DFT results

SnGeSTe (space group R3m) by GGA-PBEsol => V/N 25.0 A^3/atom
Mn2Fe3Co3 (space group R-3m) by GGA-PBEsol => V/N 11.0 A^3/atom
ordered PbSe0.25S0.75 (space group Pm-3m) by BLYP => V/N 29.7 A^3/atom
CoNiPd2 (space group Pmm2) by r²SCAN (remark: doubtful: it relaxed to a cell whose proportions differ from the given one's by over 8%) => V/N 13.0 A^3/atom
indium monoarsenide by GGA-PBE => V/N 29.8 A^3/atom [experiment: volume 27.79 Å³/atom (diffraction)]
NaCu4S3O (space group P3m1) by GGA-PBEsol => V/N 15.2 A^3/atom
GeSi2C2Sn (space group P3m1) by GGA-PBEsol => V/N 15.4 A^3/atom
rutile tin(IV) oxide by RPBE+D3 => V/N 12.6 A^3/atom [experiment: volume 11.92 Å³/atom (diffraction)]